First-principles data

- orthorhombic yttrium trifluoride in Pnma, under biaxial strain of +4.5% in the (001) plane: PET-OMAD-S (machine-learned potential) volume per atom 12 Å3/atom; vs measured: unstrained YF3 (Pnma): volume 11.95 Å³/atom (diffraction)
- hexagonal WReS4 in P-6m2, P = 4.5 GPa: r2SCAN DOS near EF (about ±0.2 eV) 0.492 states/eV per atom, largest on-site spin moment 0.003 μ_B
- α-cesium tin triiodide in Pm-3m, -2% [001] uniaxial strain: SevenNet-l3i5 (machine-learned potential) total energy per atom referenced to zero strain 2.017 meV per atom, longitudinal stress in uniaxial tension (+) or compression (−) -0.661 GPa
- Ba2SrCaTi4O12 in I4/mmm: rigid-ion Morse (force field) volume per atom 12 Å3/atom